Crystal & Space group & Case & Theory & Remark & Computed band gap [eV] & observed \\
\hline
(001) BaInSb surface & Pnma & 9.9 Å thick film & HSEsol & - & 0.00 & - \\
Ga2BP2As & I-4m2 & - & HSE & - & 1.18 & - \\
(10-11) HfNi6Ge6 surface & P6/mmm & 7.6 Å thick film & HSE & - & 0.00 & - \\
PbHfO3 & Ima2 & - & MGGAC & - & 2.58 & PbHfO3 (perovskite, Pbam): band gap = 3.4 eV (optical measurement) \\
Na3ScF6 & P21/c & - & HSE & - & 9.14 & - \\
(010) PbCd3S4 surface & Cm & 10.5 Å thick film & HISS+SOC & - & 2.61 & - \\
(100) TiV5 surface & Cmmm & 10.8 Å thick film & GGA-PBEsol & - & 0.00 & - \\
YSc4N5 & I4/m & - & HSE & - & 0.99 & - \\
(100) PrAgSb2 surface & P4/nmm & 4.3 Å thick film & optB86b-vdW+U+SOC & - & 0.00 & - \\
CoZnSn & - & (100) film, about 10 Å thick (on the ordered crystal's own axes) & PBEsol+DMFT & - & 0.00 & - \\
MnTa2S6 & C2/m & 2D sheet, 2 ML & HSE06+D3(BJ) & - & 0.00 & - \\
(0001) MnNi3 surface & P6_3/mmc & 8.1 Å thick film & AM05 & - & 0.00 & bulk MnNi3 (ordered fcc, Pm-3m): band gap = 0 eV (metallic, no gap) \\
Ca2AlF8 & - & (100) film, about 13 Å thick (on the ordered crystal's own axes), with Ba for the outermost Ca & HSE & - & 0.00 & - \\
Sc2Pd2Ge & C2/c & - & SG4 & - & 0.00 & - \\
(100) Zr2N2O surface & C2/m & 15.6 Å thick film & SCAN+rVV10 & - & 1.41 & - \\
Mg2ZnO3 & - & (001) film, about 13 Å thick ({100} on the underlying cubic axes), with Hg for the outermost Zn & HSE12s & - & 0.25 & - \\
CaTlInPbBr6 & R3 & - & r²SCAN & - & 3.44 & - \\
MgZrZn2 & - & (110)-cut slab, thickness ≈ 9 Å & HSE & - & 0.00 & - \\
(11-20) SrGa2Si2 surface & P-3m1 & 6.3 Å thick film & sX-LDA & - & 0.00 & - \\
Li2AgPSe4 & I-42m & - & GGA-PBEsol & - & 1.21 & - \\
CaInClBr2 & Cmcm & - & HSE & - & 4.04 & - \\
(11-20) BaPdZn2 surface & R3m & 6.6 Å thick film & HSE & - & 0.00 & - \\
(110) Mg2Pd4Sn3 surface & C2/m & 7.8 Å thick film & GGA-PBEsol & - & 0.00 & - \\
(100) ordered In0.8Ga0.2N surface & Imm2 & 3.4 Å thick film & GGA-PBEsol & - & 1.23 & In0.8Ga0.2N (alloy, P63mc): band gap = 0.98 eV (film, 10 K, photoluminescence) \\
SbSeCl & P63mc & sheet, 3 layers & GAM & - & 0.00 & - \\
Pt2Au2Cu3 & P-1 & - & HSE & - & 0.00 & - \\
LaZnSi & I4_1md & - & HISS & - & 0.00 & - \\
(110) TiTaNbRu3 surface & P4mm & 8.6 Å thick film & vdW-DF2 & - & 0.00 & - \\
(110) ScTiIrNi surface & F-43m & 6.6 Å thick film & rev-vdW-DF2 & - & 0.00 & - \\
(101) YNi2Cu4 surface & I4/mmm & 3.8 Å thick film & GGA-PBEsol & - & 0.00 & - \\
Au & C2/m & - & r²SCAN & - & 0.00 & Au (Fm-3m): band gap = 0 eV (a metal, no gap) \\
Li3MnPt4Sn4 & P-43m & - & GGA-PBEsol & not the ground state & 0.00 & - \\